Simulation summary

* MgY6Ag in P-6m2: SevenNet-l3i5 (machine-learned potential) volume 29 A^3/atom
* ordered TiHg0.5Cd0.5 in Fm-3m: MACE-MPA-0 (machine-learned potential) volume 19 A^3/atom
* ordered TiVSi1.5Ge0.5 in Pm, -2% uniaxial strain along [010]: PET-OMat-S (machine-learned potential) volume 14 A^3/atom
* Ta2TiC3 in Immm, -0.5% biaxial strain in the (010) plane: SevenNet-0 (machine-learned potential) volume 11 A^3/atom
* Ru6Ir in P-3m1, +1.6% biaxial strain in the (10-10) plane: SevenNet-0 (machine-learned potential) volume 14 A^3/atom
* cuprite cuprous oxide: GGA-PBE volume 14 A^3/atom; vs experiment: volume 12.96 Å³/atom (diffraction)
* Hf3ZrMo8 in R3m, -1.6% biaxial strain in the (0001) plane: PET-OMAD-S (machine-learned potential) volume 17 A^3/atom
* ordered InP0.2As0.8 in I-4, -3% uniaxial strain along [100]: PET-MAD-S 1.6+D3(BJ) (machine-learned potential) volume 27 A^3/atom